We ran HSE12s on tetragonal WRu8 (I4/mmm, No. 139) (+3% shear strain between [001] and [110]) and found that its density of states within about 0.2 eV of the Fermi energy is 0.885 states/eV per atom.

When tetragonal Rh3Ni3Ru2Al8 (P4/mmm, No. 123) is calculated with DFT-LDA, the density of states within about 0.4 eV of the Fermi energy is 0.349 states/eV per atom.

When tetragonal PuGa (I4/mmm, No. 139) is calculated with PBEsol+SOC, the density of states within about 0.4 eV of the Fermi energy is 2.169 states/eV per atom, the maximum local spin moment is 4.830 Bohr magnetons and the max. abs. orbital moment on a single atom is 2.048 Bohr magnetons.

When tetragonal HfTa2N (P4/nmm, No. 129) is calculated with DFT (PBEsol), the B0 is 228 GPa.

In experiments on unstrained ZnTa2O6 (Pbcn), the band gap is 4.36 eV. When monoclinic ZnTa2O6 (C2, No. 5) (-2.4% biaxial strain in the (001) plane) is calculated with r2SCAN meta-GGA, the theoretical smallest valence-to-conduction band gap at the same k-point is 4.624 eV.

When monoclinic NpSi2 (C2/c, No. 15) (+3% biaxial strain in the (010) plane) is calculated with PET-OMat-S (machine-learned potential), the volume per atom is 19.0 Å³/atom.

When tetragonal Ti2Co4GaAl (P4/mmm, No. 123) is calculated with OFR2, the magnetization M is 0.25 μB per atom.

We ran r2SCAN meta-GGA on trigonal AlPbSb (P-3m1, No. 164) and found that its volume per atom is 33.9 Å³/atom.

Measurements on Cd0.25Zn0.75S (alloy, P63mc) find a band gap of 3.2 eV (film, optical absorption). When tetragonal CdZn3S4 (I-42m, No. 121) is calculated with PBEsol+D3(BJ), the theoretical smallest valence-to-conduction band gap at the same k-point is 1.603 eV.

Measurements on ScVO4 (I41/amd) find a volume of 11.72 Å³/atom (diffraction). We ran r2SCAN meta-GGA on scheelite-type ScVO4 and found that its volume per atom is 10.5 Å³/atom.

We ran DFT (PBEsol) on tetragonal Os4Al (I4/m, No. 87) (on the lattice of Fe4Al) and found that its theoretical band gap is 0.00 eV.

We ran r2SCAN meta-GGA on trigonal In4Al2N3As3 (P3m1, No. 156) and found that its volume per atom is 19.7 Å³/atom.

We ran N12-SX on RhNi3Al4 (P4/mmm) and found that its density of states within about 0.2 eV of the Fermi energy is 0.309 states/eV per atom.

We ran vdW-DF3-opt1 on trigonal Ga2Al2NSb3 (P3m1, No. 156) (remark: doubtful: it includes the strain energy of another functional's geometry) and found that its formation enthalpy is -0.01 eV atom⁻¹.

We ran r²SCAN+D3(BJ) on Ti2GaN (P63/mmc) (+2.25% uniaxial strain along [0001]) and found that its density of states within about 0.2 eV of the Fermi energy is 0.392 states/eV per atom, its strain energy per atom is 5.134 meV per atom and its uniaxial stress (+ tensile, − compressive) is 5.811 GPa.

We ran r2SCAN meta-GGA on CaMoF6 (Fm-3m) and found that its formation enthalpy is -3.27 eV atom⁻¹.

We ran AM05 on monoclinic YInAl2N4 (C2/m, No. 12) and found that its theoretical band gap is 1.85 eV.

When monoclinic AuZnInSe3 (Cm, No. 8) (P1 order with 57% unlike pairs) is calculated with PET-OMAD-S (machine-learned potential), the formation enthalpy is -0.38 eV atom⁻¹.

When AgCdAlTe3 (Cm) (+1.6% biaxial strain in the (001) plane) is calculated with HSE06 hybrid DFT, the lattice constant a is 15.16 Å, the b-axis length is 4.524 Å, the cell parameter along the c axis is 6.378 Å, the mass density is 5.313 g/cc, the avg. NN distance rNN is 2.688 Å and the shortest Cd nearest-neighbour distance is 2.829 Å.

We ran DFT (PBEsol) on orthorhombic MnGeSb2O8 (Cmmm, No. 65) (remark: not the ground state) and found that its density of states within about 0.4 eV of the Fermi energy is 0.177 states/eV per atom, its spin polarization P close to the Fermi level is 64.31 %, its VRH shear modulus G is 77.96 GPa, its modulus of elasticity (Hill average) is 205.6 GPa, its maximum local spin moment is 3.872 Bohr magnetons and its Poisson's ratio (Voigt–Reuss–Hill average) is 0.319.

When cubic IrSi2 (Fm-3m, No. 225) (on the lattice of CoSi2) is calculated with rSCAN, the density of states within about 0.2 eV of the Fermi energy is 0.222 states/eV per atom and the average electron speed at the Fermi level is 11.55 10⁵ m/s.

When orthorhombic TiRu3Al5 (Imm2, No. 44) (at 7.5 GPa) is calculated with r2SCAN meta-GGA, the volume per atom is 15.9 Å³/atom.

We ran PET-OMat-S (machine-learned potential) on orthorhombic YAgAl (Imm2, No. 44) and found that its volume per atom is 21.8 Å³/atom.

When orthorhombic BaSrCdLaTe4 (Imma, No. 74) (Imma order with 100% unlike pairs) is calculated with HSEsol, the theoretical band gap is 0.00 eV.

We ran SCAN on trigonal GaBN2 (P3m1, No. 156) (+2% biaxial strain in the (0001) plane, other dimensions held) and found that its electron band mass is 0.32 mₑ.

When trigonal HfMo2Se8 (P-3m1, No. 164) is calculated with sX-LDA, the theoretical smallest valence-to-conduction band gap at the same k-point is 0.639 eV and the hole effective mass (harmonic mean over directions) is 0.523 mₑ.

We ran HSE06 hybrid DFT on trigonal Sr2CN2F2 (P-3m1, No. 164) and found that its lattice constant a is 4.048 Å, its cell parameter along the c axis is 8.376 Å, its mass density is 3.537 g/cc and its avg. NN distance rNN is 1.957 Å.

When Hf3NiP (Cmcm) is calculated with HSE06 hybrid DFT, the volume per atom is 18.6 Å³/atom.

We ran r2SCAN meta-GGA on Co2Mg3 (P-3m1) and found that its density of states within about 0.2 eV of the Fermi energy is 0.619 states/eV per atom, its spin polarization P close to the Fermi level is -35.43 % and its maximum local spin moment is 1.694 Bohr magnetons.

We ran PBEsol+DMFT on hexagonal V2MoSe4Te2 (P-6m2, No. 187) and found that its maximum long-time d-shell magnetic moment in the paramagnetic phase is 0.656 Bohr magnetons, its maximum short-time (τ = 0) d-shell moment is 1.901 Bohr magnetons and its ratio of the quasiparticle effective mass to the band mass is 1.570.

When triclinic Sn4SiCGe4 (P1, No. 1) (at 2 GPa) is calculated with DFT (PBEsol), the volume per atom is 23.1 Å³/atom.

We ran r2SCAN meta-GGA on hexagonal Mo4NiGaC2 (P-6m2, No. 187) (on the lattice of V4NiGaC2) and found that its density of states within about 0.2 eV of the Fermi energy is 0.804 states/eV per atom.